{"compound": "TaZnGaGe", "space_group": "I-4m2", "method": "MACE-MPA-0 (machine-learned potential)", "volume [Å³ per atom]": 15.5}
{"compound": "CsLiS", "space_group": "R-3m", "method": "DFT (PBEsol)", "volume [Å³ per atom]": 30.3}
{"compound": "tetragonal platinous oxide", "method": "DFT (LDA)", "volume [Å³ per atom]": 12.4, "experiment": "volume 12.34 Å³/atom (diffraction)"}
{"compound": "CsAuSe", "space_group": "Cmcm", "method": "DFT (r2SCAN)", "volume [Å³ per atom]": 36.9, "experiment": "volume 35.34 Å³/atom (diffraction)"}
{"compound": "HfRu2Cd", "space_group": "P4/mmm", "method": "mBEEF", "volume [Å³ per atom]": 16.1}
{"compound": "NiAuTe", "space_group": "P4/nmm", "method": "DFT (r2SCAN)", "volume [Å³ per atom]": 18.5}
{"compound": "ordered Ga0.25Al0.75Sb0.25As0.75", "space_group": "R3m", "system": "-1.2% [1-100] uniaxial strain", "method": "GFN1-xTB (tight binding)", "volume [Å³ per atom]": 23.1}
{"compound": "Cu2HgSiSe4", "space_group": "I-42m", "method": "PET-OMAD-S (machine-learned potential)", "volume [Å³ per atom]": 22.0}
{"compound": "Y2LuInO", "space_group": "P4/mmm", "method": "DFT (r2SCAN)", "volume [Å³ per atom]": 21.2}
{"compound": "BaAu5", "space_group": "P6/mmm", "method": "PET-OMat-S (machine-learned potential)", "volume [Å³ per atom]": 23.0, "experiment": "volume 21.23 Å³/atom (diffraction)"}
{"compound": "spinel magnesium indium selenide", "method": "PET-OMat-S (machine-learned potential)", "volume [Å³ per atom]": 26.9}
{"compound": "Hg5Se4Te", "space_group": "R3m", "method": "PET-OMat-S (machine-learned potential)", "volume [Å³ per atom]": 32.0}